Calculated properties

ZnSnBr6 (R-3) by BLYP => bulk modulus B 17 GPa
Ru2Rh2Cu2AlGa (P4mm) by r2SCAN meta-GGA => near-Fermi-level density of states (DOS, window half-width ≈ 0.2 eV) 1.202 states/eV per atom
LaHgGa2Al4 (P4/mmm) by MACE-MPA-0 (machine-learned potential) (remark: doubtful: it relaxed to a cell whose proportions differ from the given one's by over 8%; without LO-TO splitting) => highest phonon wavenumber at q = 0 (without LO–TO splitting) 274 cm⁻¹
MgYRh2Ge2 (P-3m1) by r2SCAN meta-GGA => elastic constant C33 168.2 GPa, elastic constant C44 57.66 GPa, polycrystalline Poisson's ratio ν (Hill average) 0.286, longitudinal sound speed in the polycrystalline material 5.124 km/s, polycrystalline transverse sound velocity 2.806 km/s, elastic Debye temperature θ_D 359.2 K
FeCo3 (P63/mmc) by EAM (force field) => elastic constant C44 55.27 GPa, polycrystalline Poisson's ratio ν (Hill average) 0.361, longitudinal sound speed in the polycrystalline material 5.298 km/s, polycrystalline transverse sound velocity 2.473 km/s, elastic Debye temperature θ_D 370.3 K
In3Ag2Co2Sb3 (P3m1), uniaxial strain ∥ [1-100]: -2.4% by MS-PBEl => near-Fermi-level density of states (DOS, window half-width ≈ 0.2 eV) 0.502 states/eV per atom
Pt4CoNi5 (P4/mmm) by DFT (PBEsol) => formation energy -0.1 eV atom⁻¹
ordered AuBr0.5I0.5, isolated sheet by HSEsol => calculated band gap 1.8 eV
Co4PdFe (Pmm2) by DFT (PBEsol) => volume per atom 11 A^3/atom
CoCuAl2 (I4/mmm) by revTPSS => formation energy -0.4 eV atom⁻¹
RuPd3Pt2Si3 (Amm2) by PET-OMat-S (machine-learned potential) (remark: without LO-TO splitting) => highest phonon wavenumber at q = 0 (without LO–TO splitting) 376 cm⁻¹
zinc-blende ZnTe by DFT (PBEsol) => elastic constant C44 32.70 GPa, polycrystalline Poisson's ratio ν (Hill average) 0.293, longitudinal sound speed in the polycrystalline material 3.807 km/s, polycrystalline transverse sound velocity 2.059 km/s, elastic Debye temperature θ_D 225.9 K; vs measured: C44 = 31.15 GPa (cubic, single crystal, 298 K, constant E), Poisson's ratio = 0.3, longitudinal speed of sound = 3.8 km/s (298 K), Debye temperature = 225 K (cubic, single crystal)
HgPb3Se2Te2 (Cmmm), -1.2% equibiaxial strain in (010) by DFT (PBEsol) => volume per atom 29 A^3/atom
BaIrGe (P4/nmm) by PET-MAD-S 1.6 (machine-learned potential) => formation energy -0.7 eV atom⁻¹
Ta4ZnGaC2 (P-6m2) by mBEEF => near-Fermi-level density of states (DOS, window half-width ≈ 0.2 eV) 0.344 states/eV per atom
Co2Ag3Al2 (C2/m), -0.8% equibiaxial strain in (001) by WC => near-Fermi-level density of states (DOS, window half-width ≈ 0.2 eV) 0.688 states/eV per atom
Fe2CoNi (I4/mmm) by DFT (PBEsol) => net spin moment 1.8 μ_B/atom
Sc2Al3BN6 (R3), +1% equibiaxial strain in (0001) by SOGGA => volume per atom 11 A^3/atom
MnFeHfSn2 (I-4m2) by DFT (PBEsol) => elastic constant C13 90.51 GPa, elastic constant C33 162.9 GPa, elastic constant C44 43.87 GPa
SrCaFeGeO6 (P4/nmm) by WC => net spin moment 0.4 μ_B/atom
C15 ZrCo2 (Fd-3m) by WC => volume per atom 13 A^3/atom; vs measured: volume = 13.89 Å³/atom (diffraction)
KGdSeS (P2/m) by r2SCAN meta-GGA => bulk modulus B 41 GPa
KAg3ZrSe2S2 (Cmm2), +2% equibiaxial strain in (001) by r2SCAN meta-GGA => average electron effective mass 0.31 m_e
Na2AgRhCl6 (Fm-3m) by r2SCAN meta-GGA => hole effective mass (harmonic mean over directions) 2.260 m_e